compound, symmetry, system, functional, remark, result, lab value
GaAl5P3As3, P3m1, -1% biaxial strain in the (0001) plane, r2SCAN+rVV10, -, hole effective mass (harmonic mean over directions) 0.325 mₑ, -
NiCuAl, "Cm, no. 8", +1.2% axial strain in the [001] direction, PBE, -, electronic DOS in a window of about ±0.2 eV centered on the Fermi energy 0.508 states/eV per atom; total energy per atom referenced to zero strain 0.523 meV per atom; uniaxial stress (tension positive) 1.132 GPa, -
TaNbN₂, "P6̄, no. 174", -3% axial strain in the [0001] direction, PET-OMAD-S (machine-learned potential), -, volume 11.1 Å³ per atom, -
WCr3O12, Pm, -, vdW-DF-cx, -, average electron effective mass 1.76 mₑ, -
BaFe2SnO6, P4/mmm, -, PET-OMat-S (machine-learned potential), -, volume 12.3 Å³ per atom, -
PbMgSSe, "Pmm2, no. 25", -, PBE, without LO-TO splitting, highest-frequency Γ mode without LO–TO splitting 308 cm-1, -
LiLaVAs2, Pmmm, spins alternating (100) planes, PBEsol, -, calculated energy gap 0.00 eV, -
cubic BAs, -, -, GFN1-xTB (tight binding), -, average electron effective mass 0.35 mₑ, -
FeNiGe2O6, R-3, -, PBE, not the ground state; doubtful, electronic DOS in a window of about ±0.2 eV centered on the Fermi energy 0.525 states/eV per atom; spin polarization around the Fermi energy -99.99 %, -
Ca₂ZrRuO₆, "Fm3̄m, no. 225", -, SCAN, -, electronic DOS in a window of about ±0.2 eV centered on the Fermi energy 0.577 states/eV per atom; maximum atom-resolved spin moment 0.000 μB, -
Cu₆GeGa, "Pmm2, no. 25", -, PBEsol, -, crystallographic density Dx 8.954 g/cm^3; mean nearest-neighbour (NN) spacing 2.562 angstrom; lattice constant a 4.170 angstrom; b 5.179 angstrom; c 4.497 angstrom; average distance from the Ge site to its 12 nearest neighbors 2.581 angstrom, -
WMoN₂, "P3m1, no. 156", +0.5% axial strain in the [112̄0] direction, RPBE, -, electronic DOS in a window of about ±0.2 eV centered on the Fermi energy 0.673 states/eV per atom, -
B2 HfCo, Pm-3m, -, r²SCAN, -, volume 15.8 Å³ per atom, volume = 15.84 Å³/atom (diffraction)
Fe₂PtPd₃Ni₂, "Amm2, no. 38", +1.2% axial strain in the [010] direction, PBEsol, -, magnetization M 1.14 Bohr magnetons per atom, -
PbSiC2, P-4m2, -, LDA, -, ΔEf 0.79 eV atom⁻¹, -
PdNi₂, "P3̄m1, no. 164", -, PBEsol, -, frequency of the lowest Γ-point optical mode (negative values denote imaginary frequencies) 99.55 cm-1, -
Mn4InAlB4, Cmmm, no spin, PBEsol, -, lattice constant a 2.848 angstrom; b 11.86 angstrom; c 5.674 angstrom; crystallographic density Dx 7.013 g/cm^3; mean nearest-neighbour (NN) spacing 2.021 angstrom, -
CeNi2B2C, I4/mmm, -, PBEsol, -, ΔEf -0.50 eV atom⁻¹, -
beta-MgCl₂, "P3̄m1, no. 164", -, PBE+D3(BJ), -, volume 22.2 Å³ per atom, volume = 22.68 Å³/atom (diffraction)
Eu2NiGa3, P63/mmc, -, PBE+U, -, volume 20.7 Å³ per atom, -
cubic perovskite PbSnO₃, -, -, LAK, -, average electron effective mass 0.28 mₑ, -
NbMo, "Cmmm, no. 65", -, PBEsol, -, electronic DOS in a window of about ±0.2 eV centered on the Fermi energy 0.605 states/eV per atom; mean Fermi speed 7.916 10⁵ m/s, -
Sr₃Hf₂ZrO₉, "P4/mmm, no. 123", +3% isotropic strain within the (001) plane, HSE06@PBE, -, calculated energy gap 5.15 eV, -
Pb₂HfSnO₆, "I4/m, no. 87", -, PBEsol, -, hole effective mass (harmonic mean over directions) 0.910 mₑ, -
VTaSe₄, "Cmmm, no. 65", -1.5% axial strain in the [001] direction, PBE, -, lattice constant a 8.710 angstrom; b 8.887 angstrom; c 3.518 angstrom; crystallographic density Dx 6.680 g/cm^3; mean nearest-neighbour (NN) spacing 2.510 angstrom; shortest bond length from V to its first coordination sphere 2.473 angstrom, -
ScVMnCo, P4mm, -, r²SCAN, -, mean Fermi speed 2.558 10⁵ m/s, -
Pb₃GeO₄, "Cm, no. 8", -, LDA, -, ΔEf -1.20 eV atom⁻¹, -
FeNi, "P4/mmm, no. 123", with the lattice vectors of FePt, PBEsol, -, electronic DOS in a window of about ±0.2 eV centered on the Fermi energy 0.860 states/eV per atom; mean Fermi speed 3.957 10⁵ m/s; spin polarization around the Fermi energy -59.75 %; maximum atom-resolved spin moment 2.855 μB, "unstrained Fe0.5Ni0.5 (alloy, Fm-3m): ordered moment = 2.54 μB (single crystal, for Fe, 300 K, disordered, neutron scattering)"
Pb₂NiWO₆, "Fm3̄m, no. 225", "uniaxially strained by +2% along [001], zero transverse strain", r²SCAN, -, mean nearest-neighbour (NN) spacing 2.119 angstrom; shortest bond length from Pb to its first coordination sphere 2.811 angstrom; longest Pb–neighbour distance in the first coordination sphere 2.839 angstrom, -
SiO₂, "P3₁21, no. 152", -, LDA, -, frequency of the lowest Γ-point optical mode (negative values denote imaginary frequencies) 127.6 cm-1; mean electronic dielectric constant ε∞ 2.529; long-wavelength refractive index n∞ averaged over polarisation directions 1.590; extraordinary minus ordinary refractive index 0.011, "electronic permittivity = 2.4 (α-quartz), refractive index = 1.555 (quartz, average index), size of the birefringence = 0.009 (quartz (amethyst), single crystal)"
HfPtSe₂Te₂, -, two-dimensional crystal, PBEsol, doubtful, conduction band minimum below the vacuum level 4.64 eV, -
GeZr₃O₈, "I4/mmm, no. 139", -, HSE06, "doubtful: the step to a band edge, which was taken from another method's bands, may not hold here", calculated energy gap 1.15 eV, -